DFT results

- tetragonal CaC₂: DFT-PBEsol volume 15.5 Å^3/atom [measured: CaC2 (P-1): volume = 16.32 Å³/atom (diffraction)]
- NaSbSeTe, two-dimensional crystal, +2.4% uniaxial strain along a shortest lattice vector: RPBE ionisation energy 5.09 eV